Calculated properties

According to SevenNet-0 (machine-learned potential), wurtzite beryllium telluride (space group P6_3mc) has an elastic constant C44 of 15.17 GPa.

At the PET-OMat-S (machine-learned potential) level, Tl4C3 (thallium carbide) (space group R-3m) shows an elastic constant C44 of 20.46 GPa, a Poisson's ratio (Hill average) of 0.305, a longitudinal speed of sound in a polycrystal of 3.139 km/s, a transverse speed of sound in a polycrystal of 1.664 km/s and an elastic Debye temperature of 204.2 K.

According to DFT-LDA, Zn4Hg2Se3Te3 (space group P3m1) (remark: doubtful) has an elastic constant C44 of 15.95 GPa, a Poisson's ratio (Hill average) of 0.384, a longitudinal speed of sound in a polycrystal of 3.580 km/s, a transverse speed of sound in a polycrystal of 1.555 km/s and an elastic Debye temperature of 176.0 K.

At the PET-OMat-S (machine-learned potential) level, Al2InN3 (aluminum indium nitride) (space group P-3m1) shows an elastic constant C44 of 111.0 GPa, a Poisson's ratio (Hill average) of 0.233, a longitudinal speed of sound in a polycrystal of 7.967 km/s, a transverse speed of sound in a polycrystal of 4.702 km/s and an elastic Debye temperature of 721.7 K.

At the PET-OMat-S (machine-learned potential) level, La2RuAlO6 (lanthanum ruthenium aluminum oxide) (space group P4/mmm) shows an elastic constant C44 of 44.97 GPa, a Poisson's ratio (Hill average) of 0.333, a longitudinal speed of sound in a polycrystal of 6.349 km/s, a transverse speed of sound in a polycrystal of 3.181 km/s and an elastic Debye temperature of 466.7 K.

At the GFN1-xTB (tight binding) level, Bi3SbSe6 (space group R-3m) shows an elastic constant C44 of 7.45 GPa.

According to PET-OMat-S (machine-learned potential), Cu2Co5Ni intermetallic (space group P4/mmm) has an elastic constant C44 of 118.3 GPa, a Poisson's ratio (Hill average) of 0.307, a longitudinal speed of sound in a polycrystal of 5.547 km/s, a transverse speed of sound in a polycrystal of 2.928 km/s and an elastic Debye temperature of 436.8 K.

At the SevenNet-l3i5 (machine-learned potential) level, Ba2ZrNbO6 (barium zirconium niobium oxide) (space group P4/mmm) shows an elastic constant C44 of 62.42 GPa.

When HfN (Fm-3m) is measured, the C44 is 150 GPa (295 K, neutron scattering), the Poisson's ratio is 0.28 (sound velocity) and the Debye temperature is 421 K (B1, calorimetric, computed per mole of metal atoms, not per mole of all atoms, low-temperature specific heat). At the DFT (PBE) level, δ-hafnium nitride shows an elastic constant C44 of 125.5 GPa, a Poisson's ratio (Hill average) of 0.250, a longitudinal speed of sound in a polycrystal of 5.936 km/s, a transverse speed of sound in a polycrystal of 3.425 km/s and an elastic Debye temperature of 500.4 K.

According to MACE-MPA-0 (machine-learned potential), CsGaRe2O6 (cesium gallium rhenium oxide) (space group P4/mmm) has an elastic constant C44 of 46.49 GPa.

At the PET-OMAD-S+D3(BJ) (machine-learned potential) level, ordered Sc0.5In0.5N (space group R-3m) shows an elastic constant C44 of 94.30 GPa.

At the SevenNet-0+D3(BJ) (machine-learned potential) level, In2Ga5N7 (indium gallium nitride) (space group I-4m2) shows an elastic constant C44 of 101.5 GPa.

According to MACE-MPA-0 (machine-learned potential), In2AlBi3 (space group P3m1) has an elastic constant C44 of 10.19 GPa, a Poisson's ratio (Hill average) of 0.350, a longitudinal speed of sound in a polycrystal of 2.715 km/s, a transverse speed of sound in a polycrystal of 1.305 km/s and an elastic Debye temperature of 130.8 K.

According to GFN1-xTB (tight binding), ordered InP0.5As0.5 (space group P-4m2) has an elastic constant C44 of 23.29 GPa, a Poisson's ratio (Hill average) of 0.360, a Vickers hardness (empirical estimate) of 2.815 GPa, a longitudinal speed of sound in a polycrystal of 4.086 km/s, a transverse speed of sound in a polycrystal of 1.910 km/s and an elastic Debye temperature of 212.7 K.

According to DFT (PBEsol), Ca2AsH (space group P4/mmm) has an elastic constant C44 of 21.35 GPa, a Poisson's ratio (Hill average) of 0.210, a longitudinal speed of sound in a polycrystal of 5.457 km/s, a transverse speed of sound in a polycrystal of 3.307 km/s and an elastic Debye temperature of 393.0 K.

Measurements on ZrN (Fm-3m) find a C44 of 138 GPa (295 K, neutron scattering). At the DFT-LDA level, cubic zirconium nitride shows an elastic constant C44 of 129.5 GPa.

According to SevenNet-l3i5 (machine-learned potential), Pb2ZrHfO6 (lead zirconium hafnium oxide) (space group P4/mmm) has an elastic constant C44 of 62.19 GPa.

At the EAM (force field) level, Co2PtCu4 (space group R3m) shows an elastic constant C44 of 41.61 GPa.

At the RPBE level, Cs2LiLaI6 (space group Fm-3m) shows an elastic constant C44 of 5.46 GPa.

At the PET-MAD-S 1.6 (machine-learned potential) level, In4PAsSb2 (space group R3m) shows an elastic constant C44 of 20.01 GPa.

At the MACE-MPA-0 (machine-learned potential) level, MnCo3PbGe3 (manganese cobalt lead germanide) (space group R3) shows an elastic constant C44 of 35.81 GPa, a Poisson's ratio (Hill average) of 0.338, a longitudinal speed of sound in a polycrystal of 3.991 km/s, a transverse speed of sound in a polycrystal of 1.976 km/s and an elastic Debye temperature of 270.9 K.

At the PET-OMat-S (machine-learned potential) level, WNb3 (space group P4/mmm) (on the lattice of WMo3) shows an elastic constant C44 of 35.34 GPa, a Poisson's ratio (Hill average) of 0.426, a longitudinal speed of sound in a polycrystal of 5.584 km/s, a transverse speed of sound in a polycrystal of 2.004 km/s and an elastic Debye temperature of 269.7 K.

According to PET-OMAD-S (machine-learned potential), VMoN2 (vanadium molybdenum nitride) (space group R-3m) has an elastic constant C44 of 129.0 GPa, a Poisson's ratio (Hill average) of 0.382, a longitudinal speed of sound in a polycrystal of 7.366 km/s, a transverse speed of sound in a polycrystal of 3.224 km/s and an elastic Debye temperature of 518.0 K.

According to MACE-MPA-0 (machine-learned potential), In2Ti4SiO (space group P-3m1) has an elastic constant C44 of 66.07 GPa.